DFT results

crystal, space group, case, theory, remark, result, observed
AlGa₂Ti, I4̄m2, -, HSE06, -, Debye temperature ΘD from the average sound velocity 518.8 K, -
InSc₂N, R3̄m, -, SevenNet-0 (machine-learned potential), -, elastic modulus C44 37.07 GPa; ν_VRH 0.352; longitudinal wave speed cL in a polycrystal 6.091 km s⁻¹; transverse acoustic velocity vT in polycrystalline form 2.912 km s⁻¹; Debye temperature ΘD from the average sound velocity 376.8 K, -
Ga₃CuAs₂Se₂, P4̄m2, at p = 1.5 GPa, r2SCAN, -, softest optical mode frequency at q = 0 (negative if unstable) 56.03 cm⁻¹, -
InBi₃Se₃Te₃, R3m, -, rVV10, without LO-TO splitting, highest Γ-point phonon frequency 154 cm⁻¹, -
Hf2TiZr6Ag3, Cmmm, -, r2SCAN+SOC, -, computed band gap 0.00 eV, -
Cu₂TaScCa, I4̄m2, -, PBEsol, -, bulk modulus K 83 GPa, -
AuO, P4₂/mmc, -, PBEsol, without LO-TO splitting, highest Γ-point phonon frequency 450 cm⁻¹, -
AlGa₂As₃, Cmc2₁, -, optPBE-vdW, -, conduction-band effective mass 0.04 m₀, -
Y₂OSeF₂, R3̄m, -, HSE06, -, computed minimum vertical band gap 3.851 eV, -
Rh₂SbAsSe₂, P2₁, -, SevenNet-l3i5+D3(BJ) (machine-learned potential), -, arithmetic mean of the Voigt and Reuss shear moduli 41.77 GPa; VRH-averaged elastic modulus E 113.4 GPa; maximum phonon frequency at Γ (simulation cell) 232.2 cm⁻¹; ΔE_mix vs. P213 RhSbSe and P213 RhAsSe 14.22 meV atom⁻¹; ν_VRH 0.358; longitudinal wave speed cL in a polycrystal 4.753 km s⁻¹, -
stishovite (SiO₂), P4₂/mnm, uniaxially strained by -2% along [100], B1WC, -, computed minimum vertical band gap 7.452 eV, "unstrained SiO2 (P42/mnm): optical gap = 8.75 eV (single crystal, 290 K, optical absorption threshold)"
Ba2Sr2Ag, P4/mmm, -, HSE06, -, computed band gap 0.00 eV, -
CuZnHf₄, P4/mmm, -, PBEsol, -, "softest optical mode frequency at q = 0 (negative if unstable) 59.09 cm⁻¹; ρab (phonon-limited, 300 K) 40.24 μΩ·cm; phonon-limited electrical resistivity ρc at 300 K 68.73 μΩ·cm; electron-phonon coupling parameter 0.519; electron mean free path λ (300 K) 3.261 nm", -
ordered Mg₀.₅Zn₀.₅O, Cmmm, at p = 3 GPa, PET-MAD-S 1.6 (machine-learned potential), -, "lattice thermal conductivity (κxx + κyy + κzz)/3 at 300 K 26.19 W m⁻¹ K⁻¹; isotopically pure lattice thermal conductivity κ_pure at 300 K, averaged over x, y and z 27.94 W m⁻¹ K⁻¹", -
BiZnCsF₆, P312, -, AM05, -, formation enthalpy -2.41 eV/atom, -
PdTlRbF₃Br, Pm, "biaxial ε∥ = -1%, (001) plane", PET-OMat-S (machine-learned potential), -, atomic volume 23.9 A^3/atom, -
BiLaLi₂Se₂S₂, P2/m, -, PET-MAD-S 1.6+D3(BJ) (machine-learned potential), -, bulk modulus K 47 GPa, -
Al3BP3Sb, Amm2, -, r2SCAN, -, softest optical mode frequency at q = 0 (negative if unstable) 90.32 cm⁻¹, -
SnCoFeCr, F4̄3m, -, HSE06, -, atomic volume 15.2 A^3/atom, -
Sr₂TeBr₂, P3̄m1, -, HSE06+D3(BJ), -, atomic volume 33.7 A^3/atom, -
CsCuC2, P4/mmm, -, MACE-MPA-0 (machine-learned potential), -, atomic volume 28.0 A^3/atom, -
AgPdTi₄, Cmmm, -, HISS+SOC, -, computed band gap 0.00 eV, -
3R-InSe, -, "biaxial ε∥ = -2%, (0001) plane", rev-vdW-DF2, -, atomic volume 29.1 A^3/atom, -
Ti2TaCu, P4/mmm, -, OFR2, doubtful: it includes the strain energy of another functional's geometry, formation enthalpy 0.00 eV/atom, -
AgYO₂, P2/m, -, PBEsol, -, formation enthalpy -2.20 eV/atom, -
In₃Co₂, P3̄m1, -, HSE06, doubtful, bulk modulus K 62 GPa, -
β-MoB, Cmcm, "biaxial ε∥ = +1.2%, (100) plane", HSE06, -, D(E) averaged from about 0.2 eV below to about 0.2 eV above EF 0.346 states/eV per atom; mean magnitude of the group velocity on the Fermi surface 7.405 10⁵ m/s; energy difference ΔE with respect to the unstrained lattice 6.088 meV atom⁻¹; ⟨σ∥⟩ (tension positive) 7.865 GPa, -
AlCu₄Ti, Cmmm, -, HISS+SOC, -, D(E) averaged from about 0.2 eV below to about 0.2 eV above EF 0.213 states/eV per atom, -
Zn₃Hg₃Se₄Te₂, Cm, at p = 1 GPa, Stillinger-Weber (force field), -, softest optical mode frequency at q = 0 (negative if unstable) 49.03 cm⁻¹, -
CdMgSi₂As₄, I4̄, -, PBEsol, -, conduction-band effective mass 0.12 m₀, -
SnV, P2₁3, -, LAK, -, formation enthalpy 0.22 eV/atom, -
AuGeAs₂, C2/m, "(010)-plane biaxial strain: +1.5%, cell clamped out of plane", HSE06, without LO-TO splitting, highest Γ-point phonon frequency 263 cm⁻¹, -